DFT results

Formula & Space group & Case & Theory & Remark & Result & experiment \\
\hline
ThCuAsO & P4/nmm, No. 129 & (102) face & r²SCAN & - & r2SCAN E$_{ads}$(H$_{2}$, molecular) -0.12 eV & - \\
ReAlSi & P4/nmm & (001) surface & RPBE & on (001), nearest to Al & dissociation barrier of adsorbed CO (RPBE) 0.38 eV; E$_{ads}$(dissociated CO, adjacent fragments, RPBE) -1.82 eV & - \\
GaAs2O6 & P63 & - & r²SCAN & - & K$_{0}$ 56 GPa & - \\
Tl$_{2}$HfF$_{6}$ & C2/m, No. 12 & - & r²SCAN & - & formation energy per atom -3.15 eV per atom & - \\
RbFe(SeO$_{3}$)$_{2}$ & R$\bar{3}$, No. 148 & - & r²SCAN+U+rVV10 & - & calculated band-gap energy 2.15 eV & - \\
Bi3ScO6 & R-3 & - & r²SCAN & - & shallow-acceptor binding energy (hydrogenic effective-mass model) 43.8 meV; hydrogenic acceptor radius 5.7 Å; shallow-donor binding energy in the hydrogenic effective-mass approximation 33.7 meV; orbit radius of a donor electron in the hydrogenic model 7.3 Å; static relative permittivity ε$_{r}$ screening a point charge 29.6 & - \\
CdIn$_{4}$Sb$_{4}$S & R3m, No. 160 & - & the study of doping limits (r²SCAN+rVV10, against HSE06's band edges) & - & n-type dopability limit below the conduction-band minimum (CBM) -0.17 eV; p-type Fermi-level pinning energy above the valence-band maximum -0.33 eV & - \\
ZnAlMoO$_{4}$ & P$\bar{4}$m2, No. 115 & (211) face & r²SCAN & may be polar & surface energy σ 1.92 J m⁻² & - \\
KScGeO$_{4}$ & Pnma, No. 62 & - & r²SCAN+rVV10 & - & formation energy per atom -2.60 eV per atom & - \\
KSr$_{16}$Bi$_{7}$Sc$_{7}$IO$_{48}$ & P$\bar{1}$, No. 2 & - & HSE06 & - & cell volume per atom 13.9 Å³/atom & - \\
Co2TiSi & Fm-3m & (110) surface & r²SCAN & - & surface energy σ 2.42 J m⁻² & - \\
La4W5ReO24 & P1 & no spin & HSE06 & - & calculated band-gap energy 0.30 eV & - \\
ZnAlCrSe$_{4}$ & Imma, No. 74 & (110) face, slab: large & the study of adsorption in HSE06+D4 (starting from r²SCAN's structures) & - & NH$_{3}$ adsorption energy (HSE06+D4) -1.40 eV & - \\
Mg2Tc(BF4)6 & P-1 & - & r²SCAN+rVV10 & - & cell volume per atom 11.4 Å³/atom & - \\
Zr$_{3}$N$_{4}$ & Pnma, No. 62 & - & r²SCAN & - & K$_{0}$ 206 GPa & Zr3N4 (I-43d): bulk modulus = 217 GPa (give or take 20, corrected for porosity, by picosecond laser ultrasonics, on a porous, oxygen-bearing polycrystal) \\
Sr$_{2}$Pd$_{12}$P$_{7}$ & P$\bar{3}$, No. 147 & - & r²SCAN & - & cell volume per atom 16.1 Å³/atom & - \\